Compound & System & Theory & Theoretical smallest direct gap [eV] & experiment \\
\hline
ilmenite SnZnO$_{3}$ & - & HISS & 4.543 & band gap 3.7 eV (powder, optical absorption) \\
antifluorite K$_{2}$Po(111) & 19.1-Å-thick slab & HSE06 & 2.348 & - \\